Computed values

[MS-B86bl] Ba4AsTe2Br (space group I4/mmm): electron effective mass = 0.41 m₀
[r²SCAN+D3(BJ)] triclinic C18H22As2O4 (space group P-1): enthalpy of formation = -0.22 eV per atom
[PBEsol] tetragonal CaCoNiSi2 (space group I-4m2) (remark: without LO-TO splitting): highest phonon wavenumber at q = 0 (without LO–TO splitting) = 378 cm^-1
[DSH] monoclinic RbAsCl4 (space group C2): theoretical lowest direct band-gap energy E_dir = 5.899 eV
[HSEsol] hexagonal CoPtFe6 (space group P-6m2) (remark: not the ground state): net magnetization = 2.57 Bohr magnetons per atom
[r²SCAN] hexagonal Ni7Sn (space group P-6m2): volume = 11.6 Å3/atom
[PET-OMAD-S (machine-learned potential)] rhombohedral GaBN2 (space group R3m): incompressibility = 242 GPa
[LDA] trigonal RbZnCoH6 (space group P312): elastic stiffness c13 = 20.74 GPa, elastic stiffness c33 = 65.60 GPa, elastic stiffness c44 = 10.45 GPa, polycrystalline Poisson's ratio ν (Hill average) = 0.317, aggregate compressional wave velocity VP = 4.367 km/s, vt (polycrystal) = 2.263 km/s
[PBEsol] trigonal CsPdO6Br (space group P312), fixed CsPdO6I cell: incompressibility = 41 GPa
[mTASK] trigonal CaSn2S3 (space group P-3m1): median photon energy of the optical transitions = 4.502 eV
[GLLB-SC] BeSe (space group P63/mmc), at 4 GPa: directional harmonic mean hole mass ⟨1/mh*⟩⁻¹ = 0.402 m₀
[vdW-DF2] rhombohedral Hf2InN (space group R3m): volume = 18.0 Å3/atom
[r²SCAN] Ti8Re (space group I4/mmm): theoretical bandgap = 0.00 eV
[LDA] rhombohedral YZnPS (space group R-3m): directional harmonic mean hole mass ⟨1/mh*⟩⁻¹ = 0.289 m₀
[SevenNet-l3i5 (machine-learned potential)] cubic TiCo5 (space group F-43m): volume = 12.1 Å3/atom
[PBEsol] tetragonal NiCo6Ag (space group P4/mmm), pressure: 6 GPa: net magnetization = 1.32 Bohr magnetons per atom
[MACE-MPA-0 (machine-learned potential)] tetragonal KLiSe (space group P4/nmm): volume = 24.7 Å3/atom [lab value: volume 24.62 Å³/atom (diffraction)]
[revM06] kesterite-type CZGS: theoretical bandgap = 3.63 eV [lab value: band gap 2.25 eV (single crystal, spectroscopic ellipsometry at room temperature)]
[PBEsol] tetragonal Mo7Pt (space group P4/mmm): enthalpy of formation = 0.06 eV per atom
[PBEsol] Ca2SnO4 (space group Pbam), +2% biaxial strain in the (100) plane: volume = 13.3 Å3/atom [lab value: unstrained Ca2SnO4 (Pbam): volume 13.02 Å³/atom (diffraction)]
[MACE-MPA-0 (machine-learned potential)] tetragonal ZrGaAl2 (space group P4/mmm) (remark: without LO-TO splitting): highest phonon wavenumber at q = 0 (without LO–TO splitting) = 305 cm^-1
[rVV10] triclinic Na2H16SO12 (space group P-1), ε_biax = +2.25% in the (001) plane, all other strains zero: electron effective mass = 0.51 m₀
[HSE06+D3(BJ)] orthorhombic Ti2N2BrI (space group Pmm2): volume = 18.5 Å3/atom
[EAM (force field)] tetragonal WCo3Ni4 (space group I4/mmm): incompressibility = 192 GPa